At the DFT (r2SCAN) level, AlB2-type uranium disilicide shows an E_form of -0.43 eV atom⁻¹. As measured, USi2 (I41/amd) has a formation enthalpy of -128.1 kJ/mol (tellurium reaction calorimetry). At the DFT (r2SCAN) level, NbMoSi (Pnma) shows an E_form of -0.53 eV atom⁻¹.